First-principles data

Na₅LuW₄O₁₆ in P2/m | r2SCAN meta-GGA | density 5.64 g cm⁻³ | cohesive energy 5.81 eV per atom
TlSb2O3I in R3 | HSE06 hybrid DFT | calculated Eg^dir 3.09 eV
ThBi in Cmcm | r2SCAN meta-GGA | density 11.06 g cm⁻³ | decomposition energy ΔEd (compound minus competing phases) 69 meV/atom | cohesive energy 4.79 eV per atom | total density of states (TDOS) at EF 0.42 per eV per atom
Ba2PI in P-3m1 | r2SCAN+rVV10 | pressure coefficient of the mean refractive index 33.04 10⁻³ per GPa | maximum stress-optic constant C 38.5 per TPa | maximum M2 (longitudinal acoustic mode) 44.87 10⁻¹⁵ s³/kg | maximum Brillouin figure of merit n⁷p²/(ρv) 1140.7 10⁻⁹ m² s/kg
Ag2CdGeO4 in Pmn21 | DD-r2SCANH with spin-orbit coupling | offset of the lowest direct gap above the band gap computed with DD-r²SCANH 0.03 eV
Ti2PTe2 in R-3m | r2SCAN meta-GGA | average volume per atom 23.0 Å^3/atom
2H-SiC in P63mc | r2SCAN+rVV10 with independent particles and HSE06's gap, where absorption reaches 1 per μm (remark: by direct transitions alone, 2.56 eV above the indirect gap) | photon energy at α = 1 × 10⁴ cm⁻¹ 5.72 eV
CaSiF₆ in R-3 | r2SCAN+rVV10 (remark: without LO-TO splitting) | maximum zone-center phonon frequency (no LO-TO splitting) 722 cm-1
LiTiN₃ in C2/m | r2SCAN+D4 | calculated bandgap 1.57 eV
ZnGaAl₂Sb₄ in I-42m | r2SCAN meta-GGA | formation energy -0.16 eV per atom
RbBr₂ in C2/m | r2SCAN+rVV10 | frequency of the lowest Γ-point optical mode 31 cm-1 | maximum phonon frequency ω_max at Γ (with NAC) 234 cm-1
Ti2Au2Cd5 in I4/mmm | DFT (PBE) | density 9.66 g cm⁻³ | decomposition energy ΔEd (compound minus competing phases) 4 meV/atom | cohesive energy 2.46 eV per atom | total density of states (TDOS) at EF 0.36 per eV per atom
La₃P₂I in Immm | r2SCAN+rVV10 | decomposition energy ΔEd (compound minus competing phases) 55 meV/atom | total density of states (TDOS) at EF 0.44 per eV per atom
Tl2IBr in Fm-3m | the Wannier-Mott model (on r2SCAN's masses and permittivity) | Wannier-Mott exciton radius 25.9 Å | Wannier–Mott exciton Rydberg energy Ry* 0.045 eV
elpasolite Cs₂NaScF₆ in Fm-3m, temperature: 300 | Boltzmann equation in PET-MAD (on a structure that the potential relaxed and DFT didn't) | orientationally averaged κph at room temperature from the BTE with MLIP force constants 2.20 W/(m·K) | MLIP-BTE lattice thermal conductivity κL in the best-conducting direction at room temperature 2.20 W/(m·K) | lattice contribution to the thermal conductivity at room temperature, minimized over direction (Boltzmann equation, ML interatomic potential) 2.20 W/(m·K) | lattice thermal conductivity anisotropy ratio κ_max/κ_min at room temperature (BTE, machine-learned potential) 1.00 | isotopically pure mean κL at room temperature (MLIP, BTE) 2.20 W/(m·K) | average phonon linewidth as a percentage of frequency at room temperature from a BTE calculation with a machine learning potential (MLP) 4.8 %
Ba2CaBr6 in P-62m | r2SCAN+rVV10 | lowest optic-mode frequency ω_opt,min 62 cm-1 | maximum vibrational wavenumber 200 cm-1
Ta₂H₇SiAs₃O₁₈ in P1 | r2SCAN meta-GGA | formation energy -1.76 eV per atom
LiCuAl in P63/mmc | DFT (PBEsol) | formation energy -0.19 eV per atom
NaNO₃ in P-62c | r2SCAN meta-GGA | net magnetic moment μ 0.00 μ_B/atom
ZnCN2 in R3m | HSE06 hybrid DFT | calculated bandgap 4.68 eV; vs expt.: ZnCN2 (I-42d): band gap 4.32 eV (indirect gap)
VOs₃Rh₂ in P-62m | DFT-LDA | TDDFT absorption depth at 30.4 nm 16.0 nm | TDDFT absorption depth at 58.4 nm 4.0 nm | reflectance at a wavelength of 30.4 nm from time-dependent density functional theory 1.19 % | reflectance at a wavelength of 58.4 nm from time-dependent density functional theory 33.3 %
Rb₂NaTlBr₆ in Fm-3m | r2SCAN+rVV10 | formation energy -1.39 eV per atom
rock salt BaSe | r2SCAN+rVV10 | density 4.98 g cm⁻³ | cohesive energy 4.86 eV per atom; vs expt.: density 5.02 g/cm³ (B1), cohesive energy 191 kcal/mol (298 K)
LiTl₂InF₆ in Fm-3m | HSE06 hybrid DFT | net magnetic moment μ 0.00 μ_B/atom
Cd₇Se₆Cl₂ in P-4m2 | r2SCAN+rVV10 | density 5.27 g cm⁻³ | decomposition energy ΔEd (compound minus competing phases) 25 meV/atom | cohesive energy 2.72 eV per atom
Li3Au2I5 in C222 | HSE06 hybrid DFT | calculated Eg^dir 3.33 eV | calculated band gap in the presence of spin-orbit coupling 2.85 eV
ScC2O3 in C2/m | PBEsol, harmonic | minimum PBEsol ω_opt at Γ (< 0 if imaginary) 74 cm-1 | ω_max(Γ) (PBEsol, no NAC) 1845 cm-1 | lowest phonon frequency at cell-doubling q-points (PBEsol, negative if imaginary) -22 cm-1 | largest imaginary phonon frequency from PBEsol (shown as negative, 0 if none) -22 cm-1 | highest phonon frequency calculated with PBEsol 1847 cm-1
Si₁₇N₂₁ in C2/m | DD-r2SCANH | offset of the lowest direct gap above the band gap computed with DD-r²SCANH 0.79 eV
K₃RhGe in P4/nmm | r2SCAN meta-GGA | net magnetic moment μ 0.00 μ_B/atom
Ba₇HfSn₆O₂₁ in R-3 | HSE06 hybrid DFT | net magnetic moment μ 0.00 μ_B/atom
TlPbI₃ in Cmcm | rev-vdW-DF2 | density 6.40 g cm⁻³ | decomposition energy ΔEd (compound minus competing phases) 0 meV/atom; vs expt.: density 6.6 g/cm³ (measured density)
Ba₂Sr in Cmmm | anisotropic Eliashberg theory in PBEsol | Tc obtained by solving the anisotropic Eliashberg equations 0.0 K